the lanthanum lutetium aluminum oxide LaLuAl₂O₆ in I4̄2m, #121 was studied in SevenNet-l3i5 (machine-learned potential), where its lowest optical phonon at the zone centre (negative if imaginary) equals -153.6 cm⁻¹.

Within MACE-MPA-0 (machine-learned potential), a 2D form of GeBi₂Te₄ (isotropic in-plane strain of +1.6%) is found to have a lowest optical phonon at the zone centre (negative if imaginary) of 25.34 cm⁻¹.

ordered Sn₀.₆Ge₀.₃Si₀.₁ in R3m, #160 was studied in MACE-MPA-0 (machine-learned potential), where its lowest optical phonon at the zone centre (negative if imaginary) equals 24.39 cm⁻¹.

the palladium germanide Pd₅Ge₂ in R3̄m, #166 was studied in MACE-MPA-0 (machine-learned potential), where its lowest optical phonon at the zone centre (negative if imaginary) equals 70.55 cm⁻¹.

Within r²SCAN, ordered Cd₀.₂₅Hg₀.₇₅Se in P4̄3m, #215 (biaxially strained by -0.5% in the (001) plane) is found to have a lowest optical phonon at the zone centre (negative if imaginary) of 11.72 cm⁻¹.

InGa3As4 in P-43m was studied in GFN1-xTB (tight binding), where its lowest optical phonon at the zone centre (negative if imaginary) equals 40.61 cm⁻¹.

Within PET-OMAD-S (machine-learned potential), the lead tin carbide PbSnC₂ in P4̄m2, #115 is found to have a lowest optical phonon at the zone centre (negative if imaginary) of 103.8 cm⁻¹.

Zn₂PBr in P3m1, #156 was studied in LDA, where its lowest optical phonon at the zone centre (negative if imaginary) equals 38.79 cm⁻¹.

In the lab, unstrained TiO2 (anatase, I41/amd) shows an electronic permittivity of 6.25 (single crystal, from square of refractive index), a refractive index of 2.49 (visible) and a size of the birefringence of 0.0732 (at 589 nm, 298 K). anatase TiO₂ in I4₁/amd, #141 ((001) in-plane biaxial strain of +2%, no out-of-plane cell relaxation) was studied in PBEsol+D3(BJ), where its lowest optical phonon at the zone centre (negative if imaginary) equals 84.04 cm⁻¹, its mean electronic relative permittivity equals 6.722, its long-wavelength refractive index (mean over directions) equals 2.593 and its birefringence (extraordinary less ordinary index) equals -0.087.

the titanium aluminum oxide Ti₃AlO₆ in R3, #146 was studied in SevenNet-l3i5 (machine-learned potential), where its lowest optical phonon at the zone centre (negative if imaginary) equals 173.7 cm⁻¹.

Within PBEsol, ordered Ba₀.₅Ca₀.₅TiO₃ in Fm3̄m, #225 ((110) in-plane biaxial strain of +3%, no out-of-plane cell relaxation) is found to have a lowest optical phonon at the zone centre (negative if imaginary) of -250.2 cm⁻¹.

Within PET-OMAD-S (machine-learned potential), a 2D form of InSbSeTe₂ (constrained to the BiSbSeTe₂ lattice) is found to have a lowest optical phonon at the zone centre (negative if imaginary) of 33.42 cm⁻¹.

Within PBE, Ge5Si3 in P3m1 (+1.5% biaxial strain in the (0001) plane) is found to have a lowest optical phonon at the zone centre (negative if imaginary) of 56.12 cm⁻¹.

the lead tin titanium oxide Pb₃SnTi₂O₉ in Cmmm, #65 was studied in PBEsol, where its lowest optical phonon at the zone centre (negative if imaginary) equals -149.5 cm⁻¹.

Measurements on unstrained SiC (3C, F-43m) find an electronic permittivity of 6.52. Measurements on unstrained SiC (F-43m) find a refractive index of 2.55 (300 K). Within PBE, 3C-SiC ([110] axis strained uniaxially by +1.5%) is found to have a lowest optical phonon at the zone centre (negative if imaginary) of 756.8 cm⁻¹, a mean electronic relative permittivity of 7.038 and a long-wavelength refractive index (mean over directions) of 2.653.

Within MACE-MPA-0 (machine-learned potential), Ga₂AlPAs₂ in P3m1, #156 is found to have a lowest optical phonon at the zone centre (negative if imaginary) of 63.67 cm⁻¹.

Within SevenNet-0 (machine-learned potential), Pb2TiSnO6 in P4/mmm is found to have a lowest optical phonon at the zone centre (negative if imaginary) of -208.2 cm⁻¹.

Within PBE, naquite (FeSi) (12 GPa) is found to have a lowest optical phonon at the zone centre (negative if imaginary) of 219.9 cm⁻¹.

Within MACE-MPA-0 (machine-learned potential), the barium strontium titanium oxide Ba₂SrTi₃O₉ in P3̄m1, #164 is found to have a lowest optical phonon at the zone centre (negative if imaginary) of -199.1 cm⁻¹.

MnCo₆Ni₅ intermetallic in P3m1, #156 was studied in PET-OMat-S (machine-learned potential), where its lowest optical phonon at the zone centre (negative if imaginary) equals 37.87 cm⁻¹.

ordered Cd₀.₅Hg₀.₅Se in P3m1, #156 was studied in PBE, where its lowest optical phonon at the zone centre (negative if imaginary) equals 27.85 cm⁻¹.

B₄PAsSb₂ in P3m1, #156 was studied in r²SCAN, where its lowest optical phonon at the zone centre (negative if imaginary) equals 83.80 cm⁻¹.

Within LDA, AlBNP in P3m1, #156 (biaxially strained by -1% in the (0001) plane) is found to have a lowest optical phonon at the zone centre (negative if imaginary) of 185.8 cm⁻¹.

Hf₂Ti₂C₃N in R3m, #160 was studied in PET-MAD-S 1.6 (machine-learned potential), where its lowest optical phonon at the zone centre (negative if imaginary) equals 90.80 cm⁻¹.